Computed values

According to HSE06, normal spinel magnesium aluminate has a theoretical electronic band gap of 7.18 eV.
According to HSE06, TlCrS2 (R3m, #160) has a theoretical electronic band gap of 0.36 eV.
At the HSE06 level, Mg4HgO5 (R-3m, #166) shows a theoretical electronic band gap of 2.62 eV.
According to r2SCAN+rVV10, monoclinic barium bismuthate (C2/m, #12) has a theoretical electronic band gap of 0.28 eV.
According to PBE, BaIn3 (Pm-3m, #221) has a theoretical electronic band gap of 0.00 eV.
According to r2SCAN, Ta2Ni2H3 (Cm, #8) has a theoretical electronic band gap of 0.00 eV.
At the r2SCAN+rVV10 level, MgCl2 (I-42d) shows a theoretical electronic band gap of 5.81 eV. Measurements on MgCl2 (R-3m) find a band gap of 9.2 eV.
According to DD-RSH-CAM with spin-orbit coupling, KAg2PS4 (I-42m, #121) has a theoretical electronic band gap of 2.95 eV. Experiment gives it a band gap of 2.92 eV (powder, optical absorption edge).